According to r2SCAN, HfPt2Ge in Cmcm has a cell volume per atom of 16.6 Å3/atom.
At the r2SCAN level, PtPd6Li in Fm-3m shows a cell volume per atom of 14.6 Å3/atom.
According to r2SCAN, TaSe in P-6m2 has a cell volume per atom of 17.5 Å3/atom.
At the HSE06 level, Cu2HgGeSeS3 in Cm shows a cell volume per atom of 21.0 Å3/atom.
According to r2SCAN+rVV10, In3BiTe3 in Cm has a cell volume per atom of 37.1 Å3/atom.
Measurements on Ga2MnS4 (C2/c) find a volume of 20.77 Å³/atom (diffraction). According to r2SCAN, defect chalcopyrite Ga2MnS4 has a cell volume per atom of 21.9 Å3/atom.
According to r2SCANh, GaIn6Bi17O36 in P1 has a cell volume per atom of 16.2 Å3/atom.
At the r2SCAN level, MoTiZr in Imma shows a cell volume per atom of 18.5 Å3/atom.
According to r2SCAN+rVV10, CuIn3Sb2Te2 in Cm has a cell volume per atom of 32.4 Å3/atom.
According to r2SCAN, Pd4GaSi in Pnma has a cell volume per atom of 14.6 Å3/atom.
Measurements on Zr5Ir3 (P6122) find a volume of 20.09 Å³/atom (diffraction). According to r2SCAN, Zr5Ir3 in P6122 has a cell volume per atom of 19.5 Å3/atom.
According to r2SCAN, W16Ta48Mg in R3m (spin polarization neglected) has a cell volume per atom of 17.5 Å3/atom.
According to r2SCAN, Al2FeMn in Pmmm has a cell volume per atom of 13.2 Å3/atom.
According to HSE06+D3, CdSbP in I212121 has a cell volume per atom of 24.7 Å3/atom.
At the r2SCAN level, Cr8Sr7BaO32 in P1 shows a cell volume per atom of 14.6 Å3/atom.
In experiments on TiBaO3 (Pm-3m), the volume is 13.14 Å³/atom (298 K, diffraction). According to r2SCAN+rVV10, cubic TiBaO3 (spin polarization neglected) has a cell volume per atom of 12.6 Å3/atom.